MnFeAl2(110) surface [Cmcm], 12.2 Å slab | r2SCAN (remark: doubtful) | net magnetic moment μ: 1.05 Bohr magnetons per atom
Cs2K2OsO4(010) surface [C2/m], 12.8 Å slab | AM05 | net magnetic moment μ: 0.22 Bohr magnetons per atom
Sr2RuCuO6(100) surface [I4/m], 7.9 Å slab | r2SCAN | net magnetic moment μ: 0.23 Bohr magnetons per atom
K2VBr6(110) surface [C2/m], 11.7 Å slab | vdW-DF2 | net magnetic moment μ: 0.11 Bohr magnetons per atom
diiron carbide, thin film exposing the (010) face, thickness ~10 Å, Ni replacing the outermost Fe atoms | HSE06 | net magnetic moment μ: 1.32 Bohr magnetons per atom
Co3CuAl2(11-20) surface [P3m1], 6.5 Å slab | r2SCAN | net magnetic moment μ: 0.86 Bohr magnetons per atom
rock-salt chromium nitride(001) surface [Fm-3m], 4.1 Å slab | LDA (VWN) (remark: not the ground state; doubtful) | net magnetic moment μ: 0.00 Bohr magnetons per atom
Fe8Si(110) surface [I4/mmm], 10.3 Å slab | r2SCAN | net magnetic moment μ: 2.32 Bohr magnetons per atom
EuPt2 [Fd-3m] | WC | net magnetic moment μ: 2.27 Bohr magnetons per atom; vs observed: net moment = 2.33 μB/atom (by magnetisation measurements, on a single crystal)
CaFeSn3 [I4mm] | LDA | net magnetic moment μ: 0.27 Bohr magnetons per atom
CoMnS3(100) surface [P2_1/m], 11.3 Å slab | PBEsol+SOC | net magnetic moment μ: 0.49 Bohr magnetons per atom
inverse Heusler Fe2CoSi [F-43m] | PBEsol | net magnetic moment μ: 1.22 Bohr magnetons per atom; vs observed: saturation moment per atom = 1.22 μB (polycrystal, 5 K, SQUID magnetometry at 5 T)
TiCrIrZn [F-43m] | HSE12 | net magnetic moment μ: 0.75 Bohr magnetons per atom
PtNi2Cu3(11-20) surface [P3m1], 7.8 Å slab | HSE06 | net magnetic moment μ: 0.35 Bohr magnetons per atom
cesium hexabromouranate(IV) [Fm-3m], (111) face, 6.4 Å slab | HISS | net magnetic moment μ: 0.22 Bohr magnetons per atom
Fe2Al(001) surface [I4_1/amd], 16.7 Å slab | HSE06 | net magnetic moment μ: 1.78 Bohr magnetons per atom
La3CrAl3Ge2 [P-62m] | PBEsol | net magnetic moment μ: 0.30 Bohr magnetons per atom
Fe2Ni5(110) surface [C2/c], 8.0 Å slab | r2SCAN+rVV10 | net magnetic moment μ: 1.40 Bohr magnetons per atom
Pu2Pt2In [P4/mbm] | TM (remark: not the ground state) | net magnetic moment μ: 2.05 Bohr magnetons per atom
Ni2Sn3, (0001) film, about 11 Å thick, with Co for the outermost Ni | HSE06 | net magnetic moment μ: 0.23 Bohr magnetons per atom
Ba3Hf2MnO9 [P-3m1] | HSE06 | net magnetic moment μ: 0.20 Bohr magnetons per atom
IrCo2Al, (110) film, about 7 Å thick, with Cu for the outermost Al | r2SCAN | net magnetic moment μ: 1.10 Bohr magnetons per atom
CmAs, (001) film, about 12 Å thick | PBEsol+U | net magnetic moment μ: 3.49 Bohr magnetons per atom
Hf3RhCo2(110) surface [P4/mmm], 8.9 Å slab | N12 | net magnetic moment μ: 0.08 Bohr magnetons per atom